Calculated properties

| compound | space group | case | theory | result | experiment |
|---|---|---|---|---|---|
| alpha-Si3N4 | #159 | biaxial ε∥ = -1%, (0001) plane | DFT-PBEsol | calculated VBM–CBM gap 4.73 eV | unstrained Si3N4 (P31c): optical gap = 5.6 eV (powder, diffuse reflectance edge) |
| InAl3As4 | P-43m | +2.25% uniaxial strain along [001], other dimensions held | DFT-PBE | average distance from each atom to its closest neighbor 2.531 Å; shortest bond length from In to its first coordination sphere 2.655 Å; longest center-to-vertex distance in the In coordination polyhedron 2.655 Å | - |
| Co5Cu3 | P-6m2 | +1.2% biaxial strain in the (0001) plane | EAM (force field) | ΔE vs. the undeformed cell 3.080 meV atom⁻¹; direction-averaged in-plane stress σip (positive for tension) 3.461 GPa | - |
| HfSnS4 | #164 | - | rev-vdW-DF2 | calculated VBM–CBM gap 0.91 eV | - |
| MnFeNi | #8 | ε_[010] = +0.75%, uniaxial | MEAM (force field) | cell volume per atom 11.8 Å^3/atom | - |
| In2GaAlO6 | #187 | - | DFT-PBEsol | G_VRH 83.22 GPa; aggregate Young's modulus Y (VRH) 218.1 GPa; C11 289.1 GPa; C12 152.5 GPa; C13 136.0 GPa | - |
| BaVSi3O9 | #9 | - | DFT-r2SCAN | magnetic moment per atom 0.07 μB per atom | - |
| MoWS4 | P-6m2 | +2% biaxial strain in the (0001) plane | DFT-r2SCAN | calculated smallest valence-to-conduction band gap at the same k-point 1.415 eV | unstrained MoWS4 (alloy, P63/mmc): smallest direct gap = 1.92 eV (80 K, reflectance) |
| rocksalt MgTe | - | starting from the P3221 structure | DFT-PBEsol | energy difference ΔE with respect to the zincblende phase -2.05 meV atom⁻¹ | - |
| ilmenite-type MgSnO3 | #148 | - | PET-OMat-S (machine-learned potential) | G_VRH 73.08 GPa; aggregate Young's modulus Y (VRH) 186.5 GPa; C11 270.1 GPa; C12 112.6 GPa; C13 73.69 GPa; C33 210.2 GPa | - |
| NaAgBr2 | #123 | - | BLYP | lowest zone-center optical phonon frequency (negative if imaginary) 37.79 1/cm | - |
| hexagonal BN | - | biaxial ε∥ = -1%, (0001) plane | DFT-r2SCAN | calculated smallest valence-to-conduction band gap at the same k-point 4.215 eV | BN (hexagonal (layered), P63/mmc): smallest direct gap = 6.42 eV (film, 300 K, photocurrent excitation spectroscopy) |
| B1 InN | - | - | DFT-PBE | longitudinal sound speed in the polycrystalline material 5.889 km/s; transverse sound velocity vt of the polycrystalline aggregate 3.398 km/s; Debye temperature from elastic constants 477.0 K | InN (wurtzite, P63mc): Debye temperature = 660 K (calorimetric, calorimetry) |
| Cd2Zn6S6TeSe | #6 | - | DFT-PBE | directionally averaged hole effective mass (harmonic mean) 0.318 m0 | - |
| BIBO (BiB3O6) | - | ε_[001] = -1.6%, uniaxial | DFT-PBEsol | mean ε_trans -0.132 % | - |
| L10 CoPd | - | non-spin-polarized | DFT-PBE | cell volume per atom 12.9 Å^3/atom | - |